Task: estimate the r2SCAN meta-GGA result for tetragonal MnPd2Be (space group P4/mmm, No. 123).
Answer: largest site-resolved magnetic moment 4.08 μB, μ0M 0.00 T, Fermi-level spin polarization magnitude 0.0 % and energy of the lowest non-ferromagnetic order relative to the ferromagnetic state -239 meV per magnetic atom

Q: What does r2SCAN meta-GGA give for rhombohedral Gd2Ni17 (space group R-3m, No. 166)?
A: The calculated density is 9.31 g/cm³, the energy relative to the most stable decomposition products is 18 meV per atom, the cohesive energy per atom is 4.74 eV per atom and the D(EF) is 1.05 per eV per atom.
In the lab, Gd2Ni17 (P63/mmc) shows a density of 8.796 g/cm³ (from lattice constants).

Q: What does r²SCAN+U give for CoGeWO6 (space group P42nm)?
A: The E_f is -1.9 eV per atom.

Q: What does HSE06+D3 give for hexagonal RbVCl3 (space group P63/mmc, No. 194)?
A: The largest site-resolved magnetic moment is 2.41 μB, the μ0M is 0.00 T and the energy of the lowest non-ferromagnetic order relative to the ferromagnetic state is -151 meV per magnetic atom.
Experiment gives it an ordered moment of 2.31 μB (for V, extrapolated to 0 K, by neutron scattering).

Q: What does r2SCAN meta-GGA give for LuRu2CP (space group Cmcm)?
A: The calculated density is 9.83 g/cm³, the energy relative to the most stable decomposition products is -1 meV per atom, the cohesive energy per atom is 6.32 eV per atom and the D(EF) is 0.30 per eV per atom.

Q: What does HSE06 hybrid DFT give for KHF2 (space group C2)?
A: The calculated band-gap energy is 9.3 eV.

Task: estimate the DFT (PBE) result for WPt (space group P4/mmm).
Answer: calculated band-gap energy 0.0 eV

Task: estimate the r²SCAN+rVV10 result for tetragonal Th2NF5 (space group I41/amd, No. 141).
Answer: calculated smallest valence-to-conduction band separation at the same k-point 4.03 eV